First-principles data

Ca2Ta2O7 (calcium pyrotantalate) (Fd-3m), Ag_Ca, 1 in 8 by r2SCAN+rVV10 → net spin moment of the cell 1 μB, largest spin moment on one atom 0.406 μB
MoFe4 (I4/mmm) by WC → magnetic moment 1.8 μB/atom
moganite (silica) (C2/c) by DFT (PBEsol) → lattice constant a 13.90 Å, lattice constant b 4.928 Å, lattice constant c 8.795 Å, density 2.552 g/cm³, mean distance to the nearest neighbour 1.620 Å, β of the conventional cell 128.9 ° [observed: SiO2 (α): density 2.6 g/cm³]
ZrTaO4 (P-1) by DFT (PBEsol) → density of states within about 0.4 eV of the Fermi level 0.464 states/eV per atom
KMgAgSe2 (P2/c) by DFT (PBEsol) → hole mass (harmonic mean over directions) 0.575 m_e, shear modulus (Hill average) 4.99 GPa, Young's modulus (Hill average) 13.75 GPa, highest zone-centre vibration of the computed cell 339.1 cm⁻¹, Poisson's ratio (Hill average) 0.378
Na3Ca2TaO6 (Fddd), (001) surface, 4.9 Å film by DFT (PBEsol) → surface energy 1.1 J/m2
Ba3Ru2BiO9 (P-3m1), B substituting for O (next to 1 Ru), 1 in 18 by DFT (r2SCAN) → density of states within about 0.4 eV of the Fermi level 0.582 states/eV per atom
Zr6PdSn2 (P31m), In_Sn, 1 in 6 by r2SCAN+SOC → density of states within about 0.4 eV of the Fermi level 0.910 states/eV per atom
Cd2Zn3O5 (Imm2), La substituting for Cd, 1 in 6 by hybrid DFT (HSE06) (remark: doubtful: it includes the strain energy of another functional's geometry) → substitution energy -4.4 eV
NiAl12 (Im-3) by MACE-MPA-0 (machine-learned potential) → volume 16 Å³/atom
LN-type zinc metatitanate, Be_Zn, 1 in 8 by DFT (r2SCAN) → substitution energy -1.5 eV
Si (Ia-3), Ti substituting for Si, 1 in 64 by PBE0 (remark: doubtful: the k-mesh, or the interpolation on it, may be too coarse) → calculated widest gap near the Fermi level 0.989 eV, calculated gap between filled and empty levels 0.989 eV [observed: undoped Si (Ia-3): band gap 0.03 eV (far-infrared transmission)]
BaMg2MnSe4 (Cmcm) by HSE03 → calculated widest gap near the Fermi level 2.355 eV, calculated gap between filled and empty levels 2.355 eV, largest spin moment on one atom 4.376 μB
Ag3Br2Cl2 (P-1) by MACE-MPA-0 (machine-learned potential) → lowest optical phonon at the zone centre (negative if imaginary) 27.50 cm⁻¹
TaNbW2Se8 (P3m1), vanadium dopant on a W site (site 2 of 2), 1 in 8 by DFT (LDA) (remark: doubtful: the cells may differ in a second way, such as a distortion that only some of them made, so their differences needn't come from the stated change) → density of states within about 0.4 eV of the Fermi level 0.477 states/eV per atom
CsI2 (C2/m) by AM05 → volume 59 Å³/atom